First-principles data

- HfTiSnS6 (space group Cm), sheet, 3 layers: rVV10 (remark: doubtful) electron affinity (EA) 6.0 eV
- YSc2Sb3 (space group I4/mmm), (100)-oriented surface, 4.2 Å slab: DFT (LDA) electron affinity (EA) 4.0 eV
- ordered Hf0.5Ti0.5S2 (space group P21), (100)-oriented surface, 11.6 Å slab: DFT-PBEsol electron affinity (EA) 5.6 eV
- InGaSeTe (space group P63mc), 2D slab, 2-layer-thick film: r2SCAN+D3(BJ) (remark: doubtful) electron affinity (EA) 4.5 eV
- CuF3 (copper(III) fluoride) (space group C2/m), 2D slab, 1-layer: HISS electron affinity (EA) 8.1 eV
- PbI2 (lead(II) iodide) (space group P3m1), 2D slab, 3-layer-thick film: rVV10 electron affinity (EA) 4.1 eV
- MnS2O6F2 (space group P-3), sheet, 2 layers: rVV10 electron affinity (EA) 3.8 eV
- RaCd2P2 (space group I4/mmm), (100) surface, 8.5 Å film: DFT (r2SCAN) electron affinity (EA) 3.4 eV
- HBiSe2O6, 2D slab: hybrid DFT (HSE06) (remark: doubtful) electron affinity (EA) 1.8 eV
- AlIn2Se3 (space group P1), 2D slab, 1-layer: rev-vdW-DF2 electron affinity (EA) 4.3 eV
- UO2F2 (uranyl difluoride) (space group R-3m), 2D slab, 4-layer-thick film: r2SCAN+D3(BJ) electron affinity (EA) 6.4 eV
- In5NP4 (space group R3m), (11-20)-oriented surface, 6.1 Å slab: DFT (r2SCAN) electron affinity (EA) 4.3 eV
- RbAgC2 (space group P4/mmm), (110)-oriented surface, 9.5 Å slab: DFT-PBEsol electron affinity (EA) 2.5 eV
- KGaH2 (space group Cmcm), (001)-oriented surface, 13.5 Å slab: HISS electron affinity (EA) 2.5 eV
- MgZn2WN4 (space group I-42m), (100)-oriented surface, 7.0 Å slab: N12 electron affinity (EA) 5.4 eV
- TlCdBr3 (space group Pnma), (001)-oriented surface, 7.6 Å slab: DFT-PBEsol electron affinity (EA) 3.1 eV
- SrSeO3 (strontium selenite) (space group Pnma), (100)-oriented surface, 12.5 Å slab: DFT (r2SCAN) electron affinity (EA) 1.6 eV
- Cd3Hg2S3Se2 (space group C2), (100)-oriented surface, 9.4 Å slab: DFT (LDA) electron affinity (EA) 4.9 eV
- beta-silver gallium oxide, (100)-oriented surface, 13.6 Å slab: hybrid DFT (HSE06) electron affinity (EA) 4.8 eV
- BeCd2SeTe2 (space group I-4m2), (100)-oriented surface, 10.6 Å slab: MS0 electron affinity (EA) 3.6 eV
- YI3 (yttrium(III) iodide) (space group R-3), 2D slab, 2-layer-thick film: HSE12s electron affinity (EA) 3.3 eV
- SnS (tin(II) sulfide) (space group P212121), (001)-oriented surface, 8.3 Å slab: HISS electron affinity (EA) 3.5 eV; vs measured: SnS (Pnma): electron affinity = 3.65 eV (single crystal, 300 K, XPS and IPES)
- GeS2 (germanium(IV) sulfide) (space group Fdd2), (010)-oriented surface, 15.0 Å slab: optPBE-vdW electron affinity (EA) 4.7 eV
- CdCoOS, slab cut parallel to the (100) plane, thickness ≈ 11 Å, indices referred to the ordered cell, Zn substituted for the outermost Cd: hybrid DFT (HSE06) (remark: doubtful) electron affinity (EA) 5.1 eV
- Ba2AuP, slab cut parallel to the (110) plane, thickness ≈ 8 Å, indices referred to the ordered cell, Sb substituted for the outermost P: DFT (r2SCAN) electron affinity (EA) 2.9 eV
- ScVO4 (scandium vanadate) (space group P2/c), (010)-oriented surface, 5.2 Å slab: HISS electron affinity (EA) 4.4 eV
- InP (indium(III) phosphide) (space group P42/mnm), (001)-oriented surface, 10.4 Å slab: DFT-PBEsol electron affinity (EA) 4.4 eV; vs measured: InP (zincblende, F-43m): electron affinity = 4.38 eV
- LaAgOSe (space group P4/nmm), (100)-oriented surface, 4.1 Å slab: DFT (r2SCAN) electron affinity (EA) 3.1 eV
- YNbAsO (space group P4/nmm), (100)-oriented surface, 7.9 Å slab: HISS (remark: doubtful) electron affinity (EA) 3.8 eV
- WSSe (space group Pm), 2D slab, 1-layer: DFT (LDA) electron affinity (EA) 4.2 eV
- Tl2O2ClBr (space group Pmm2), 2D slab, 3-layer-thick film: PBEsol+D3 (remark: doubtful) electron affinity (EA) 7.0 eV
- K2VCl3F (space group Immm), (010) surface, 4.9 Å film: DFT-PBEsol (remark: not the ground state) electron affinity (EA) 2.3 eV